Calculated properties

We ran LDA+SOC on B2 ScCu (Pm-3m) and found that its near-Fermi-level density of states (DOS, window half-width ≈ 0.4 eV) is 0.874 states/eV per atom.
We ran DFT-PBEsol on CuRh3 (Pm-3m) (remark: doubtful) and found that its near-Fermi-level density of states (DOS, window half-width ≈ 0.4 eV) is 1.479 states/eV per atom.
We ran DFT (r2SCAN) on Nb (Im-3m) and found that its near-Fermi-level density of states (DOS, window half-width ≈ 0.4 eV) is 1.345 states/eV per atom, its Drude plasma energy ħω_p averaged over directions is 9.281 eV and its product of resistivity and electron mean free path, averaged over directions is 3.959 10⁻¹⁶ Ω m². Measurements on Nb (Im-3m) find a plasma energy of 7.21 eV (from infrared Drude fit, optical) and a product of resistivity and mean free path of 3.7 10⁻¹⁶ Ω m² (the empirical constant of Goodman and Kuhn).
We ran DFT-PBEsol on Hf<sub>3</sub>NbC<sub>4</sub> (Pm-3m) and found that its near-Fermi-level density of states (DOS, window half-width ≈ 0.4 eV) is 0.214 states/eV per atom, its Voigt–Reuss–Hill shear modulus is 201.7 GPa, its Young's modulus (Voigt–Reuss–Hill average) is 485.2 GPa, its maximum phonon frequency at Γ (simulation cell) is 598.6 cm-1, its ν (Hill average) is 0.203 and its longitudinal wave velocity of the polycrystalline aggregate is 6.767 km s⁻¹.
We ran DFT (LDA) on Nb<sub>6</sub>SnSb (Pm-3) (remark: doubtful) and found that its near-Fermi-level density of states (DOS, window half-width ≈ 0.4 eV) is 0.819 states/eV per atom.
When RuRhAl<sub>2</sub> (P4/mmm) ((2,2) superlattice) is calculated with DFT-PBE, the near-Fermi-level density of states (DOS, window half-width ≈ 0.4 eV) is 0.426 states/eV per atom.
We ran DFT (r2SCAN) on ZrTaC2 (P4/mmm) (1 + 1 superlattice) and found that its near-Fermi-level density of states (DOS, window half-width ≈ 0.4 eV) is 0.262 states/eV per atom, its Drude plasma energy ħω_p averaged over directions is 6.486 eV, its ω<sub>p</sub> (basal plane) is 6.345 eV, its ω<sub>p</sub> ∥ c is 6.761 eV, its product of resistivity and electron mean free path, averaged over directions is 10.02 10⁻¹⁶ Ω m² and its (ρλ)_ab is 10.46 10⁻¹⁶ Ω m².
When A15 Nb<sub>3</sub>Sb is calculated with DFT-PBE (remark: doubtful), the near-Fermi-level density of states (DOS, window half-width ≈ 0.4 eV) is 0.601 states/eV per atom.
We ran DFT (r2SCAN) on Mg4RhAu3 (Im-3m) and found that its near-Fermi-level density of states (DOS, window half-width ≈ 0.4 eV) is 0.393 states/eV per atom and its ΔE<sub>mix</sub> vs. Pm-3m MgRh and Pm-3m MgAu is -7.724 meV/atom.
When Sc3SnC (Pm-3m) is calculated with DFT-PBEsol, the near-Fermi-level density of states (DOS, window half-width ≈ 0.4 eV) is 0.457 states/eV per atom, the Voigt–Reuss–Hill shear modulus is 87.66 GPa, the Young's modulus (Voigt–Reuss–Hill average) is 207.5 GPa, the c<sub>11</sub> is 242.6 GPa, the c<sub>12</sub> is 42.75 GPa and the c<sub>44</sub> is 80.32 GPa.
We ran DFT (LDA) on TaW (P4/mmm) ((3,3) superlattice) and found that its near-Fermi-level density of states (DOS, window half-width ≈ 0.4 eV) is 0.625 states/eV per atom.
When AlB2-type TaB<sub>2</sub> (P6/mmm) is calculated with RPBE, the near-Fermi-level density of states (DOS, window half-width ≈ 0.4 eV) is 0.320 states/eV per atom.
We ran DFT (r2SCAN) on Sc<sub>6</sub>InSnC<sub>2</sub> (Fm-3m) and found that its near-Fermi-level density of states (DOS, window half-width ≈ 0.4 eV) is 0.336 states/eV per atom.
When Mg<sub>3</sub>In (P6<sub>3</sub>/mmc) is calculated with DFT-PBEsol, the near-Fermi-level density of states (DOS, window half-width ≈ 0.4 eV) is 0.417 states/eV per atom, the Voigt–Reuss–Hill shear modulus is 13.71 GPa, the Young's modulus (Voigt–Reuss–Hill average) is 37.15 GPa, the c<sub>11</sub> is 66.36 GPa, the c<sub>12</sub> is 32.73 GPa and the c<sub>13</sub> is 31.06 GPa.
When L10 PdAu (P4/mmm) is calculated with DFT-PBE (remark: doubtful), the near-Fermi-level density of states (DOS, window half-width ≈ 0.4 eV) is 0.694 states/eV per atom.
When hcp Li (P6<sub>3</sub>/mmc) is calculated with revPBE, the near-Fermi-level density of states (DOS, window half-width ≈ 0.4 eV) is 0.468 states/eV per atom.
When LiAg (P4/nmm) ((2,2) superlattice) is calculated with DFT (r2SCAN), the near-Fermi-level density of states (DOS, window half-width ≈ 0.4 eV) is 0.284 states/eV per atom, the Drude plasma energy ħω_p averaged over directions is 6.429 eV, the ω<sub>p</sub> (basal plane) is 6.699 eV, the ω<sub>p</sub> ∥ c is 5.853 eV, the product of resistivity and electron mean free path, averaged over directions is 11.98 10⁻¹⁶ Ω m² and the (ρλ)_ab is 11.05 10⁻¹⁶ Ω m².
We ran DFT-PBEsol on Mg<sub>4</sub>AgPd<sub>3</sub>Sb<sub>4</sub> (P-43m) and found that its near-Fermi-level density of states (DOS, window half-width ≈ 0.4 eV) is 0.364 states/eV per atom, its Voigt–Reuss–Hill shear modulus is 31.61 GPa, its Young's modulus (Voigt–Reuss–Hill average) is 84.15 GPa, its maximum phonon frequency at Γ (simulation cell) is 228.2 cm-1, its ν (Hill average) is 0.331 and its longitudinal wave velocity of the polycrystalline aggregate is 4.332 km s⁻¹.
We ran DFT-PBE on CuRh (P4/mmm) and found that its near-Fermi-level density of states (DOS, window half-width ≈ 0.4 eV) is 1.510 states/eV per atom and its alloy formation energy referenced to the Fm-3m phases of rhodium and copper is 141.7 meV/atom.
We ran DFT-PBE on rock salt HfN and found that its near-Fermi-level density of states (DOS, window half-width ≈ 0.4 eV) is 0.308 states/eV per atom.
When ordered Al<sub>0.75</sub>In<sub>0.25</sub> (I4/mmm) is calculated with DFT (LDA), the near-Fermi-level density of states (DOS, window half-width ≈ 0.4 eV) is 0.415 states/eV per atom and the alloy formation energy referenced to the I4/mmm phases of indium and aluminum is 135.9 meV/atom.
When Fe (Fm-3m) is calculated with DFT (r2SCAN) (remark: doubtful), the near-Fermi-level density of states (DOS, window half-width ≈ 0.4 eV) is 1.562 states/eV per atom.
We ran DFT (LDA) on Al<sub>2</sub>PN (P-4m2) and found that its near-Fermi-level density of states (DOS, window half-width ≈ 0.4 eV) is 0.145 states/eV per atom, its Voigt–Reuss–Hill shear modulus is 60.85 GPa, its Young's modulus (Voigt–Reuss–Hill average) is 157.8 GPa, its maximum phonon frequency at Γ (simulation cell) is 546.2 cm-1, its ΔE<sub>mix</sub> vs. F-43m AlP and F-43m AlN is 283.7 meV/atom and its ν (Hill average) is 0.297.
When L12 Pt<sub>3</sub>Zn (Pm-3m) is calculated with DFT-PBE, the near-Fermi-level density of states (DOS, window half-width ≈ 0.4 eV) is 0.800 states/eV per atom.
We ran RPBE on rock-salt HfC (Fm-3m) and found that its near-Fermi-level density of states (DOS, window half-width ≈ 0.4 eV) is 0.149 states/eV per atom, its Drude plasma energy ħω_p averaged over directions is 3.538 eV and its product of resistivity and electron mean free path, averaged over directions is 27.57 10⁻¹⁶ Ω m².
When Y2PS (P4/mmm) is calculated with DFT-PBEsol, the near-Fermi-level density of states (DOS, window half-width ≈ 0.4 eV) is 0.300 states/eV per atom, the Voigt–Reuss–Hill shear modulus is 65.63 GPa, the Young's modulus (Voigt–Reuss–Hill average) is 161.0 GPa, the maximum phonon frequency at Γ (simulation cell) is 304.3 cm-1, the ν (Hill average) is 0.227 and the longitudinal wave velocity of the polycrystalline aggregate is 6.270 km s⁻¹.
We ran DFT-PBEsol on In<sub>4</sub>Sb<sub>3</sub>N (P-43m) (remark: doubtful) and found that its near-Fermi-level density of states (DOS, window half-width ≈ 0.4 eV) is 0.349 states/eV per atom.
We ran DFT-PBEsol on La<sub>4</sub>PSe<sub>3</sub> (Pm-3m) and found that its near-Fermi-level density of states (DOS, window half-width ≈ 0.4 eV) is 0.486 states/eV per atom, its Voigt–Reuss–Hill shear modulus is 41.17 GPa, its Young's modulus (Voigt–Reuss–Hill average) is 105.3 GPa, its maximum phonon frequency at Γ (simulation cell) is 220.8 cm-1, its ν (Hill average) is 0.279 and its longitudinal wave velocity of the polycrystalline aggregate is 4.612 km s⁻¹.
When AlCu (P4/mmm) is calculated with DFT-PBEsol, the near-Fermi-level density of states (DOS, window half-width ≈ 0.4 eV) is 0.302 states/eV per atom and the maximum phonon frequency at Γ (simulation cell) is 331.9 cm-1.
When rock-salt NbC (Fm-3m) is calculated with DFT-PBE, the near-Fermi-level density of states (DOS, window half-width ≈ 0.4 eV) is 0.372 states/eV per atom, the Drude plasma energy ħω_p averaged over directions is 7.439 eV and the product of resistivity and electron mean free path, averaged over directions is 7.189 10⁻¹⁶ Ω m².
We ran DFT-PBEsol on TaV (Pm-3m) and found that its near-Fermi-level density of states (DOS, window half-width ≈ 0.4 eV) is 1.525 states/eV per atom, its maximum phonon frequency at Γ (simulation cell) is 231.9 cm-1 and its alloy formation energy referenced to the Im-3m phases of vanadium and tantalum is 24.73 meV/atom.
When cubic ZrC is calculated with DFT-PBE, the near-Fermi-level density of states (DOS, window half-width ≈ 0.4 eV) is 0.166 states/eV per atom.